Simulation summary

epsilon-FeSi (P213), -1.6% uniaxial strain along [111]; PBEsol; lattice parameter a 4.393 Å; D$_{calc}$ 6.575 g/cm³; ⟨d$_{NN}$⟩ 2.256 Å; distance from iron to the closest atom in its first coordination shell 2.234 Å; distance from iron to the furthest atom in its first coordination sphere 2.716 Å; average transverse strain 0.366 % [experiment: unstrained FeSi (B20, P213): a = 4.489 Å (298 K); unstrained FeSi (P213): density 6.18 g/cm³]
MgCd$_2$ZnO$_4$ (Cm); PET-OMAD-S (machine-learned potential); mean atomic volume 14 Å3/atom
Cu$_2$ZrP$_2$ (P$\bar{3}$m1), biaxial ε$_∥$ = -0.8%, (0001) plane; PBEsol; mean atomic volume 15 Å3/atom
Al$_2$PAs (Cc); PET-OMAD-S (machine-learned potential); E$_f$ -0.5 eV/atom
Zr$_6$C$_5$ (C2/m); LDA; density of states N(E) averaged over approximately E$_F$ ± 0.4 eV 0.300 states/eV per atom
SnSi$_3$ (P$\bar{4}$m2), constrained to the GeSi$_3$ lattice; LDA; lowest ω$_{opt}$(Γ) (< 0 if imaginary) 60.84 cm⁻¹
Sc$_2$InGaS$_6$ (R3); SevenNet-0 (machine-learned potential); elastic modulus C$_{44}$ 23.28 GPa; Hill-averaged Poisson ratio 0.354; longitudinal sound velocity v$_l$ (polycrystalline) 5.440 km s⁻¹; speed of sound (shear waves, polycrystal) 2.583 km s⁻¹; elastic Debye temperature θ$_D$ 313.3 K
Ba$_2$Zr$_2$Ti$_3$O$_{12}$ (R$\bar{3}$); AM05 (remark: doubtful: it includes the strain energy of another functional's geometry); E$_f$ -3.2 eV/atom
BaCdPF (P4/nmm); r2SCAN; mean atomic volume 22 Å3/atom
InScN$_2$ (P3m1); PET-MAD-S 1.6 (machine-learned potential); E$_f$ -1.0 eV/atom
VSeTe (P$\bar{6}$m2), biaxial ε$_∥$ = -2.4%, (0001) plane; LDA; magnetic moment per atom 0.2 μB/atom
BiOBr (Pnma), biaxial ε$_∥$ = +1.5%, (001) plane; r2SCAN; lowest ω$_{opt}$(Γ) (< 0 if imaginary) 29.06 cm⁻¹; average ε$_∞$ 5.646; polarization-averaged long-wavelength refractive index 2.376 [experiment: BiOBr (layered BiOBr, P4/nmm): refractive index 2.2 (nanostructure, at 1550 nm, in the basal plane, spectral ellipsometry)]
PbBiFeTiO6 (Imm2), -1.5% biaxial strain in the (100) plane; r2SCAN; distance from lead to the furthest atom in its first coordination sphere 2.802 Å; strain perpendicular to the (100) plane 0.799 %
SrNiF$_4$ (Cmc2$_1$); PBE+U; E$_f$ -3.3 eV/atom
Co2P (Fm-3m), +2.25% biaxial strain in the (001) plane, other dimensions held; PBEsol; lowest ω$_{opt}$(Γ) (< 0 if imaginary) 275.7 cm⁻¹
Heusler Ni$_2$MnSb (Fm$\bar{3}$m); PET-OMat-S (machine-learned potential); bulk modulus B$_0$ 130 GPa
Sn$_2$GeSiO$_8$ (R3m); LAK (remark: doubtful: it includes the strain energy of another functional's geometry); E$_f$ -1.9 eV/atom
pyrochlore Cd$_2$Ta$_2$O$_7$, +3% biaxial strain parallel to (001), zero out-of-plane strain; HSE06@PBE; calculated minimum direct energy gap 3.689 eV
Nb$_3$MoO$_8$ (Cmmm), biaxial ε$_∥$ = -2%, (100) plane; SevenNet-0 (machine-learned potential); elastic strain energy 13.44 meV per atom; mean biaxial stress (tension positive) -9.291 GPa
MgAl (R$\bar{3}$m), constrained to the InAl lattice; r2SCAN; calculated energy gap 0.0 eV [experiment: unstrained MgAl (phase not stated): band gap 0 eV (metallic, no gap)]
1T-TaSe$_2$ (P$\bar{3}$m1), constrained to the HfSe$_2$ lattice; PBE+D3(BJ); bulk modulus B$_0$ 22 GPa [experiment: unstrained TaSe2 (phase not stated): bulk modulus 44 GPa]
InTe (P6$_3$/mmc); PBE+D3; calculated energy gap 0.2 eV [experiment: InTe (P63/mmc): band gap 2.1 eV (film, 1 layer, scanning tunnelling spectroscopy)]
BaSrHf2O6 (P4/mmm), -0.8% biaxial strain in the (001) plane; vdW-DF-cx; calculated energy gap 3.5 eV
gamma-TiAl, P = 9 GPa; PBE (remark: without LO-TO splitting); highest optical phonon frequency at Γ 344 cm⁻¹
GeBiInTe4, sheet; PBEsol (remark: doubtful); E$_{vac}$ − E$_{CBM}$ 4.2 eV
SrHfCu$_2$Sb$_4$ (P4mm), P = 6 GPa; PBE; lattice parameter a 4.223 Å; lattice parameter c 9.706 Å; D$_{calc}$ 8.447 g/cm³; ⟨d$_{NN}$⟩ 2.832 Å; distance from copper to the closest atom in its first coordination shell 2.602 Å; distance from copper to the furthest atom in its first coordination sphere 2.636 Å
LaLuSc$_2$O$_6$ (R3); HSE06; calculated energy gap 5.8 eV
HgMgSeTe (R3m), [11$\bar{2}$0]–[0001] shear strain: +4.5%; LDA; elastic strain energy 1.835 meV per atom; tangential stress 0.443 GPa
ZrVTi$_2$Si$_4$ (Cmmm); PET-OMat-S (machine-learned potential); E$_f$ -0.5 eV/atom
Ni$_4$GeSi$_3$ (R3); SevenNet-0 (machine-learned potential); bulk modulus B$_0$ 173 GPa
B$_4$N$_3$P (Imm2); rSCAN (remark: doubtful: it includes the strain energy of another functional's geometry); E$_f$ -0.6 eV/atom
InAlP2 (P3m1); LDA; calculated minimum direct energy gap 1.148 eV [experiment: In0.5Al0.5P (zincblende random alloy, F-43m): smallest direct gap 2.6 eV (film, low-temperature optical absorption)]